Calculated properties

L12 Rh$_{3}$Nb by HSEsol -> a 3.818 Å; vs observed: a = 3.857 Å (diffraction)
InP, using the r2SCAN-rVV10 relaxed structure by B3LYP -> calculated minimum direct band gap 1.60 eV; vs observed: band gap 1.35 eV (sphalerite, at Γ)
Be2(BO3)(OH) (space group Pbca), on the r2SCAN+D4 structure by r²SCAN -> high-frequency dielectric constant ε$_{∞}$ 2.56
rocksalt NaF (space group Fm-3m) by PBE0 -> maximum Gamma-point phonon wavenumber with the LO-TO correction 410 1/cm, zone-center LO phonon frequency 410 1/cm; vs observed: zone-centre LO phonon 420 cm⁻¹ (rock salt)
B1 ZrC by GGA-PBEsol -> isotropic modulus of rigidity 171 GPa, isotropic Young's modulus 413 GPa, Poisson's ratio (polycrystalline average) 0.210, C$_{11}$ 499 GPa, C$_{12}$ 106 GPa, C$_{13}$ 106 GPa; vs observed: shear modulus 165 GPa (NaCl type), Young's modulus 382 GPa (cubic, 293 K), Poisson's ratio 0.196 (cubic, polycrystal, 293 K), C11 472 GPa (cubic, single crystal, 298 K), C12 100 GPa (roughly, at room temperature, from phonon dispersion curves)
olivine ZnTm$_{2}$S$_{4}$ by GGA-PBEsol -> a 13.197 Å, unit-cell parameter b 7.693 Å, unit-cell edge length c 6.203 Å; vs observed: a = 13.308, b = 7.769, c = 6.285 Å (diffraction, on the paper's own axes)
spinel MoAg$_{2}$O$_{4}$ by BLYP -> ΔH$_{f}$ -1.33 eV/atom; vs observed: formation enthalpy -206.6 kcal/mol, or -1.28 eV/atom (298 K)
RbTi$_{2}$P$_{3}$O$_{12}$ (space group R-3c) by revPBE -> isotropic modulus of rigidity 55.3 GPa, isotropic Young's modulus 142 GPa, Poisson's ratio (polycrystalline average) 0.281, C$_{11}$ 157 GPa, C$_{12}$ 61.1 GPa, C$_{13}$ 87.3 GPa
KI (space group Fm-3m) by optB86b-vdW -> a 7.014 Å; vs observed: a = 7.066 Å
alpha-Mn$_{2}$O$_{3}$ (space group Pbca) by r²SCAN+rVV10 -> calculated electronic band gap 0.52 eV; vs observed: Mn2O3 (ζ, perovskite, P-1): band gap 0.45 eV (direct)
beta-GaLiO$_{2}$ by HSEsol -> static dielectric constant 6.5; vs observed: static permittivity 8.5 (for longitudinal-wave transducer element)
AlB2-type NbB$_{2}$ by vdW-DF3-opt2 -> volume per atom 9.2 Å^3/atom
Sr2YTaO6 (space group P21/c) by PBE0 -> high-frequency dielectric constant ε$_{∞}$ 3.82
ScCo2 (space group Fd-3m) by revPBE+D3 -> a 6.781 Å; vs observed: a = 6.89 Å (diffraction)
C14 Mn$_{2}$Hf (space group P6$_{3}$/mmc) by revPBE+D3 -> volume per atom 13.7 Å^3/atom; vs observed: volume 14.79 Å³/atom (diffraction)
K$_{2}$Si$_{4}$O$_{9}$ (space group P6$_{3}$/m) by revTPSS -> volume per atom 12.2 Å^3/atom; vs observed: volume 12.00 Å³/atom (diffraction)
bismuthinite (Bi2S3) (space group Pnma), on the r2SCAN+rVV10 structure by an optimally tuned hybrid with spin-orbit coupling -> calculated minimum direct band gap 1.46 eV; vs observed: Bi2S3 (Pnma): smallest direct gap 1.7 eV (electrodeposited film)
1T-ZrS$_{2}$ by B3LYP (remark: it relaxed far from the starting structure; of the electrons alone, at long wavelengths) -> n 2.13, refractive index anisotropy (Δn) 0.974; vs observed: refractive index 1.74 (at 589 nm, least principal value)
VInO$_{4}$-III by revPBE -> B$_{0}$ 75 GPa; vs observed: bulk modulus 69 GPa (powder, synchrotron X-ray diffraction in a diamond-anvil cell)
Na2SrGeS4 (space group R3c) by r²SCAN+D4 -> calculated minimum direct band gap 3.20 eV; vs observed: band gap 3.8 eV (powder, optical absorption edge)
alpha-Sc by vdW-DF3-opt2 -> magnetic moment 0.00 μB per atom
GdSi (space group Pnma) by PBE+D3 (remark: in its own antiferromagnetic order) -> magnetic moment 0.00 μB per atom; vs observed: saturation moment per atom 3.65 μB (single crystal, in a saturating field, 4.2 K, pulsed-field magnetization up to 40 T)
Cs2AgBiBr6 (space group Fm-3m), on the r2SCAN+rVV10 structure by DD-RSH-CAM with spin-orbit coupling -> calculated electronic band gap 2.71 eV; vs observed: band gap 2.3 eV (indirect)
CaI$_{2}$ (space group P-3m1) by BLYP (remark: it relaxed far from the starting structure) -> a 4.660 Å, unit-cell edge length c 11.855 Å; vs observed: a = 4.48, c = 6.96 Å (diffraction)
defect chalcopyrite Ga$_{2}$HgS$_{4}$ (space group I-4) by r²SCAN+D3 -> ΔH$_{f}$ -0.68 eV/atom
tetragonal KHF$_{2}$ by HSE06+D3 -> a 5.609 Å, unit-cell edge length c 6.707 Å; vs observed: a = 5.681, c = 6.824 Å (tetragonal)
SrN$_{6}$ (space group Fddd) by GGA-PBEsol -> a 6.092 Å, unit-cell parameter b 11.491 Å, unit-cell edge length c 11.724 Å; vs observed: a = 6.12, b = 11.546, c = 11.826 Å (single crystal, single-crystal X-ray diffraction, on the paper's own axes)
C15 Fe$_{2}$Zr by PBE+D3 -> a 6.955 Å; vs observed: a = 7.04 Å (MgCu2 type (C15))
RuO2 (space group P42/mnm) by BLYP -> magnetic moment 0.00 μB per atom
ZrB$_{12}$ (space group Fm-3m) by vdW-DF-cx -> a 7.402 Å; vs observed: a = 7.408 Å (cubic)
Cs2TlAgBr6 (space group Fm-3m) by r²SCAN -> ΔH$_{f}$ -1.22 eV/atom
AlScO$_{3}$ perovskite by BLYP -> B$_{0}$ 195 GPa; vs observed: bulk modulus 218 GPa (GdFeO3-type perovskite, isothermal, from high-pressure compression)